Calculated properties

In the lab, GaAl2N3 (alloy, P63mc) shows a refractive index of 2.211 (film, along c, prism coupling at 632.8 nm).
Q: What does PBEsol give for GaAl2N3 (space group P-3m1) (+3.6% biaxial strain in the (10-10) plane)?
A: The lowest optical phonon at the zone centre (negative if imaginary) is 102.4 cm⁻¹, the mean electronic relative permittivity is 6.261 and the long-wavelength refractive index (mean over directions) is 2.502.

Q: What does PET-OMat-S (machine-learned potential) give for cubic Ti$_8$Ge$_7$C (space group F-43m)?
A: The lowest optical phonon at the zone centre (negative if imaginary) is -74.17 cm⁻¹.